Task: estimate the MN15-L result for Ga4As3Sb (space group Amm2).
Answer: calculated band gap 0.64 eV
Experiment gives GaAs0.75Sb0.25 (alloy, F-43m) a band gap of 1.08 eV (film, 300 K, photoemission).

Task: estimate the LDA result for Zr$_{5}$In (space group Cmmm).
Answer: calculated band gap 0.00 eV

Task: estimate the HSE06 result for ordered Cd$_{0.75}$Mg$_{0.25}$S$_{0.25}$Te$_{0.75}$ (space group R3m).
Answer: calculated band gap 1.35 eV

Q: What does HSE06 give for BaSr2Cu (space group P4mm)?
A: The calculated band gap is 0.00 eV.

Q: What does HSE06 give for RaPbTeO$_{6}$ (space group P312)?
A: The calculated band gap is 3.19 eV.

Task: estimate the r2SCAN+rVV10 result for TiNiGe (space group Pnma) (-1.5% biaxial strain in the (001) plane).
Answer: calculated band gap 0.00 eV

Q: What does HSE06 give for Hf3ZrCN3 (space group Pmm2)?
A: The calculated band gap is 0.00 eV.

Task: estimate the HSE06 result for NiO (space group R-3m).
Answer: calculated band gap 4.51 eV
As measured, it has a band gap of 4.0 eV (powder, O K-edge x-ray emission and absorption).

Q: What does r2SCAN-L give for TiNbCu$_{2}$ (space group P4/mmm)?
A: The calculated band gap is 0.00 eV.

Task: estimate the r2SCANh result for ordered Mg$_{0.5}$Zn$_{0.5}$O (space group P4/mmm) (+1% uniaxial strain along [110], other dimensions held).
Answer: calculated band gap 3.16 eV
As measured, Mg0.5Zn0.5O (alloy) has a band gap of 4.5 eV (film).

Task: estimate the HSE06 result for WMoRu3Ir3 (space group Amm2).
Answer: calculated band gap 0.00 eV

Q: What does PBEsol give for ordered TiGe$_{0.5}$Si$_{0.5}$ (space group Amm2)?
A: The calculated band gap is 0.00 eV.

Task: estimate the HISS result for Nb$_{3}$CrC$_{4}$ (space group Pm-3m).
Answer: calculated band gap 0.00 eV

Q: What does GW (G0W0 from r2SCAN) give for BaNb2O6 (space group C2/m) (-2.4% uniaxial strain along [001], other dimensions held)?
A: The calculated band gap is 5.42 eV.
Measurements on unstrained BaNb2O6 (C2221) find a band gap of 3.77 eV (powder, diffuse reflectance).

Task: estimate the ωB97X result for Mg$_{2}$GeS$_{4}$ (space group Fd-3m).
Answer: calculated band gap 5.94 eV

Q: What does r²SCAN give for CsCl-type PdCu?
A: The calculated band gap is 0.00 eV.
When it is measured, the band gap is 0 eV (metallic, no gap).